{"formula": "Cs₄Br₃Cl", "sg": "Im-3m, cubic", "xc": "DFT-PBEsol", "εs": 8.9}
{"formula": "magnesium zinc oxide MgZnO₂", "sg": "P4/mmm, tetragonal", "case": "+3% biaxial strain in the (001) plane", "experiment": "MgZnO2 (alloy, P63mc): band gap = 4.5 eV (film)", "xc": "PBEsol+D3", "computed widest band gap in the vicinity of the Fermi level [eV]": 1.273, "computed energy gap between occupied and unoccupied states [eV]": 1.273}
{"formula": "LuTaO4", "sg": "P2/c", "xc": "HSE06@PBE", "computed minimum direct band gap [eV]": 6.460}
{"formula": "hcp Co", "case": "(10-10) slab, 6.5 Å thick film", "experiment": "Co (β (HCP), P63/mmc): mean surface energy = 2.1 J/m²", "xc": "DFT-PBE", "surface energy [J/m^2]": 2.28}
{"formula": "rhombohedral Sb", "sg": "R-3m", "case": "(11-20) surface, 10.8 Å film", "xc": "DFT-PBEsol", "remark": "doubtful", "average DOS within approximately ±0.2 eV of the Fermi level [states/eV per atom]": 0.140}
{"formula": "molybdenum rhenium sulfide MoReS₄", "sg": "Pm, monoclinic", "case": "2D form, 1 ML", "xc": "PBE+D3(BJ)", "cleaving energy [J/m^2]": 0.58}
{"formula": "PdAuSn8", "sg": "C222", "case": "(010) surface, 5.9 Å film", "xc": "DFT-PBEsol", "remark": "doubtful: the k-mesh, or the interpolation on it, may be too coarse", "average DOS within approximately ±0.2 eV of the Fermi level [states/eV per atom]": 0.188}
{"formula": "spinel ZnNi₂O₄", "xc": "rSCAN", "net magnetization [μB/atom]": 0.29}
{"formula": "GaAl₃Sb₂As₂", "sg": "Amm2, orthorhombic", "xc": "optB88-vdW", "remark": "doubtful: it includes the strain energy of another functional's geometry", "formation energy [eV atom⁻¹]": -0.36}
{"formula": "zinc-blende GaAs", "case": "(110) slab, 4.1 Å thick film", "experiment": "surface energy = 0.86 J/m² (zinc-blende, (110) face)", "xc": "DFT-r2SCAN", "remark": "doubtful: it includes the strain energy of another functional's geometry", "surface energy [J/m^2]": 0.57}
{"formula": "Mg₃In₂SiO₈", "sg": "P1, triclinic", "case": "neutral indium vacancy (site 1 of 2), 28-atom simulation cell", "xc": "DFT-r2SCAN", "net spin magnetic moment per cell [μ_B]": 3.001, "highest spin moment of any atom [μ_B]": 0.623}
{"formula": "nickel oxide NiO", "case": "(001) slab, approx. thickness 8 Å, Zn instead of the outermost Ni", "xc": "DFT-PBE", "average DOS within approximately ±0.2 eV of the Fermi level [states/eV per atom]": 0.137, "spin polarization P close to the Fermi level [%]": -2.24, "highest spin moment of any atom [μ_B]": 1.524}
{"formula": "tungsten molybdenum sulfide WMoS₄", "sg": "Pmma, orthorhombic", "case": "2D form, 1 ML", "experiment": "bulk WMoS4 (alloy, P63/mmc): smallest direct gap = 1.85 eV (photoluminescence)", "xc": "GLLB-SC", "computed minimum direct band gap [eV]": 2.444}
{"formula": "aluminum gallium nitride AlGa₃N₄", "sg": "P-43m, cubic", "case": "magnesium substituting for aluminum, on 1 of 4 sublattice sites", "xc": "DFT (LDA)", "energy of substitution [eV]": 3.20}
{"formula": "cadmium zinc sulfide Cd₃ZnS₄", "sg": "P1, triclinic", "case": "neutral lithium interstitial, 32-atom cell, μi = μi(pure element)", "xc": "DFT (LDA)", "defect formation energy [eV]": -0.18}
{"formula": "Ge₂BiSbTe₅", "sg": "Cm, monoclinic", "xc": "PET-MAD-S 1.6 (machine-learned potential)", "formation energy [eV atom⁻¹]": -0.08}
{"formula": "MgZn₃S₂Te₂", "sg": "P3m1, trigonal", "xc": "DFT-PBE", "volume [Å³ per atom]": 25.5}
{"formula": "hcp Ni", "sg": "P63/mmc", "case": "(0001) surface, 4.1 Å film", "experiment": "Ni (phase not stated): work function = 5.22 eV (one particular crystal face)", "xc": "DFT (LDA)", "WF [eV]": 5.45}
{"formula": "Sc2Ni2Sn", "sg": "P4/mbm", "case": "(100) surface, 7.0 Å film", "xc": "DFT-r2SCAN", "remark": "doubtful: it includes the strain energy of another functional's geometry", "surface energy [J/m^2]": 1.59}
{"formula": "IrPt2Ni5Si4", "sg": "P3m1", "xc": "DFT-PBE", "a-axis length [Å]": 3.918, "c [Å]": 11.48}
{"formula": "Al3GaN4", "sg": "Cm", "xc": "DFT-PBEsol", "electron effective mass m* [m0]": 0.26}
{"formula": "Ga₂AlAsN₂", "sg": "Pm, monoclinic", "xc": "r2SCAN+rVV10", "remark": "doubtful: the cells may differ in a second way, such as a distortion that only some of them made, so their differences needn't come from the stated change", "average DOS within approximately ±0.4 eV of the Fermi level [states/eV per atom]": 0.086}
{"formula": "yttrium scandium gallium nitride Y₂ScGaN₄", "sg": "R3m, rhombohedral", "case": "(11-20) slab, 8.2 Å thick film", "xc": "DFT-HSE06", "computed minimum direct band gap [eV]": 1.673}
{"formula": "Li6AgZn", "sg": "R-3m", "case": "neutral Ag-on-Zn antisite, 32-atom cell", "xc": "DFT-PBEsol", "mean outward NN displacement Δr around the defect [Å]": 0.008, "displacement d_max of the most displaced host atom [Å]": 0.008}